* Y3Tl (space group No. 221): DFT (PBEsol) near-Fermi-level density of states (DOS, window half-width ≈ 0.2 eV) 1.419 states/eV per atom, ⟨vF⟩ 2.423 10⁵ m/s
* gamma-TiCu (space group No. 129), +2.25% [110]/[001] shear strain: DFT-LDA near-Fermi-level density of states (DOS, window half-width ≈ 0.2 eV) 0.621 states/eV per atom, ⟨vF⟩ 3.798 10⁵ m/s
* Ga3AlN2As2 (space group No. 6): DFT (r2SCAN) atomic volume 16 Å3/atom
* Ba2LuO3F (space group No. 129): SevenNet-l3i5 (machine-learned potential) atomic volume 19 Å3/atom
* LiAu2F6 (space group No. 150), cell parameters taken from LiCu2F6: PBEsol+D3(BJ) near-Fermi-level density of states (DOS, window half-width ≈ 0.2 eV) 0.386 states/eV per atom
* UAsTe (space group No. 139): DFT-LDA atomic volume 23 Å3/atom [expt.: volume = 24.74 Å³/atom (diffraction)]
* SbS (space group No. 164), (0001)-plane biaxial strain: -1%: r2SCAN+D4 atomic volume 26 Å3/atom
* C5H7N3O3 (space group No. 14), external pressure of 4 GPa: DD-RSH-CAM theoretical lowest direct bandgap 4.692 eV
* ordered WS0.5Se1.5 (space group No. 8): LAK theoretical energy band gap 1.2 eV
* TaRu5Si4 (space group No. 123): MACE-MPA-0 (machine-learned potential) lowest Γ-point phonon frequency excluding acoustic modes (imaginary reported as negative) 53.76 cm-1
* Nb2Co7 (space group No. 12), under biaxial strain of +1.6% in the (100) plane, other dimensions fixed: DFT (PBEsol) (remark: doubtful) strain energy per atom 8.239 meV/atom
* ZrTiPd2Si4 (space group No. 6), (001)-plane biaxial strain: -0.75%: DFT (r2SCAN) lattice parameter a 4.810 Å, b-axis length 3.679 Å, lattice parameter c 7.068 Å, mass density 6.164 g/cm^3, average nearest-neighbor distance 2.462 Å, shortest Ti nearest-neighbour distance 2.490 Å
* CsCdBiBr6 (space group No. 163): DFT (r2SCAN) atomic volume 42 Å3/atom
* In2AlS4 (space group No. 82): PET-MAD-S 1.6 (machine-learned potential) elastic constant C11 50.85 GPa, elastic constant C12 24.34 GPa, elastic constant C13 26.51 GPa, elastic constant C33 23.93 GPa, elastic constant C44 20.06 GPa
* Sc3HfAg4 (space group No. 139), I4/mmm-type order, 50% pairs of dissimilar atoms: DFT (PBEsol) K0 100 GPa
* Hf3Ge2 (space group No. 127), +4.5% [001]/[110] shear strain: MS1 theoretical energy band gap 0.0 eV [expt.: unstrained Hf3Ge2 (P4/mbm): band gap = 0 eV (metallic, no gap)]
* ZrHfCu (space group No. 129): DFT (r2SCAN) ΔHf -0.1 eV/atom
* CaCu3O4 (space group No. 65), uniaxially strained by -1% along [010]: DFT (r2SCAN) maximum spin magnetic moment on a single atom 0.571 μ_B, strain energy per atom 1.239 meV/atom, axial stress under uniaxial loading (tensile positive) -3.310 GPa
* WAlO4 (space group No. 71), external pressure of 15 GPa: DFT (r2SCAN) (remark: doubtful: the cells may differ in a second way, such as a distortion that only some of them made, so their differences needn't come from the stated change) first-shell W bond distance (max.) 2.038 Å, ΔV/V0 -5.919 %
* NbRu2Co (space group Pmm2): SevenNet-l3i5 (machine-learned potential) (remark: without LO-TO splitting) highest Γ-point phonon frequency 242 cm-1
* Cu3Ag2In (space group No. 5): DFT (PBEsol) mass density 9.809 g/cm^3, average nearest-neighbor distance 2.567 Å, lattice parameter a 9.119 Å, b-axis length 4.436 Å, lattice parameter c 5.301 Å, conventional-cell β 124.6 deg
* Cs2PdHgBr6 (space group I4/mmm): DFT (PBEsol) E_onset (α = 10 μm⁻¹) 0.815 eV, index of refraction n for 589 nm light 2.234, index of refraction n for 193 nm light 2.100, imaginary part of the refractive index at 193 nm 0.718
* Mg2SnSiN4 (space group No. 121), external pressure of 3 GPa: DFT (PBEsol) theoretical lowest direct bandgap 1.964 eV
* Na2SnS2Te (space group No. 44): hybrid DFT (HSE06) theoretical energy band gap 2.4 eV